{"compound": "Ta2Fe4GaAl", "space_group": "P4/mmm, tetragonal", "method": "DFT (r2SCAN)", "modulus of elasticity in shear [GPa]": 155, "elastic modulus [GPa]": 384}
{"compound": "KLiTlFeF6", "space_group": "F-43m", "method": "DFT (r2SCAN)", "modulus of elasticity in shear [GPa]": 23, "elastic modulus [GPa]": 61}
{"compound": "β-iron monoboride", "method": "DFT (r2SCAN)", "modulus of elasticity in shear [GPa]": 164.5, "elastic modulus [GPa]": 401, "measured": "Young's modulus = 600 GPa (orthorhombic)"}
{"compound": "NaGdFe2Ti4O12", "space_group": "P42mc, tetragonal", "method": "r2SCAN+U", "modulus of elasticity in shear [GPa]": 97, "elastic modulus [GPa]": 249}
{"compound": "BaGaO3", "space_group": "Cmcm", "method": "DFT (r2SCAN)", "modulus of elasticity in shear [GPa]": 57, "elastic modulus [GPa]": 145}
{"compound": "KAsS2", "space_group": "Cc", "method": "r2SCAN+rVV10", "modulus of elasticity in shear [GPa]": 11, "elastic modulus [GPa]": 27}
{"compound": "alumina (Al2O3)", "space_group": "Cm, monoclinic", "method": "DFT (r2SCAN)", "modulus of elasticity in shear [GPa]": 92, "elastic modulus [GPa]": 230, "measured": "Al2O3 (phase not stated): shear modulus = 148.2 GPa, Young's modulus = 400 GPa (fiber)"}
{"compound": "cubic SrVO3", "space_group": "Pm-3m", "method": "DFT (r2SCAN)", "modulus of elasticity in shear [GPa]": 114, "elastic modulus [GPa]": 287, "measured": "shear modulus = 90 GPa, Young's modulus = 224 GPa"}
{"compound": "YZrTaN4", "space_group": "Pnma", "method": "DFT (PBEsol)", "modulus of elasticity in shear [GPa]": 67, "elastic modulus [GPa]": 176}
{"compound": "Fe7Ni3", "space_group": "C2/m, monoclinic", "method": "DFT (r2SCAN)", "modulus of elasticity in shear [GPa]": 69, "elastic modulus [GPa]": 183}
{"compound": "Cs6HgTl6Ge6", "space_group": "R-3, rhombohedral", "method": "DFT (PBEsol)", "modulus of elasticity in shear [GPa]": 3, "elastic modulus [GPa]": 8}
{"compound": "Zr3Ti2NbO", "space_group": "Fd-3m", "method": "DFT (r2SCAN)", "modulus of elasticity in shear [GPa]": 52, "elastic modulus [GPa]": 139}